We ran PET-MAD-S 1.6 (machine-learned potential) on molybdenum ditelluride (MoTe2) (space group C2/m) (remark: doubtful: it includes the strain energy of another functional's geometry) and found that its ΔH_f is -0.30 eV per atom. In the lab, MoTe2 (P21/m) shows a formation enthalpy of -84 kJ/mol (powder, 298.15 K, quoted from O'Hare and Hope).